Simulation summary

compound & space group & system & method & remark & volume per atom [Å³/atom] & lab value \\
\hline
ordered Sr$_{0.5}$Ca$_{0.5}$TiO$_3$ & Pmc2$_1$ & - & DFT (PBEsol) & - & 11.4 & - \\
B$_4$N$_2$PAs & P3m1 & at 12 GPa & DFT-LDA & - & 8.5 & - \\
CuZrGe$_2$ & P4/nmm & - & optB88-vdW & - & 16.8 & - \\
Rb$_4$HCl$_3$ & Cmmm & at 8 GPa & PET-MAD-S 1.6+D3(BJ) (machine-learned potential) & - & 25.6 & - \\
GaZnAsO & Pca2$_1$ & - & DFT (PBEsol) & - & 16.4 & - \\
Al$_3$Fe$_2$Mn & P4/mmm & - & PET-OMat-S (machine-learned potential) & - & 12.2 & - \\
AlGeO3 & P-31m & at 5 GPa & r2SCAN meta-GGA & - & 11.3 & - \\
PdBaSi$_3$ & I4mm & - & DFT (PBEsol) & - & 19.3 & - \\
Al$_3$Ru$_3$W$_2$ & P-6m2 & - & DFT-LDA & - & 14.1 & - \\
BiInTe$_2$ & R-3m & - & HSE06 hybrid DFT & - & 33.7 & - \\
AlB2-type TiB2 & P6/mmm & +2.4% biaxial strain in the (10-10) plane & HSEsol & - & 8.6 & unstrained TiB2 (P6/mmm): volume = 8.59 Å³/atom (diffraction) \\
CoYLa & Immm & -0.8% uniaxial strain parallel to [100] & PET-OMat-S (machine-learned potential) & - & 26.1 & - \\
ordered Mg$_{0.5}$Hg$_{0.5}$Te & P-4m2 & - & PET-OMat-S (machine-learned potential) & - & 35.6 & - \\
ordered Ba$_{0.5}$Ca$_{0.5}$AuAs$_{0.75}$P$_{0.25}$ & Cm & at 1 GPa & GAM & - & 25.5 & - \\
YHfAg & P21/m & - & PET-MAD-S 1.6 (machine-learned potential) & - & 23.3 & - \\
Ca2MnO3 & Immm & - & r2SCAN+rVV10 & - & 12.5 & - \\
PbZrBa$_2$O$_6$ & Fm-3m & +1% uniaxial strain parallel to [111] & MS0 & - & 15.4 & - \\
TiSi2-type TiGe$_2$ & - & -1.5% uniaxial strain parallel to [001] & r2SCAN meta-GGA & - & 15.7 & unstrained TiGe2 (Fddd): volume = 15.97 Å³/atom (diffraction) \\
VHf$_2$Se$_4$Te$_2$ & P3m1 & - & r2SCAN+D3(BJ) & - & 25.6 & - \\
MoYO$_3$ & Pnma & - & DFT (PBEsol) & not the ground state; doubtful & 11.5 & - \\
Tl$_2$H$_2$IBr$_3$ & Fmm2 & - & DFT (PBEsol) & - & 28.1 & - \\
InZnSr$_4$ & P4/mmm & -1.2% uniaxial strain parallel to [001] & HSE06 hybrid DFT & - & 39.8 & - \\
CuTaGe$_2$ & P4/nmm & - & r2SCAN+SOC & - & 15.1 & - \\
Ti2Ta2N3 & I4/mmm & - & HSEsol & - & 10.9 & - \\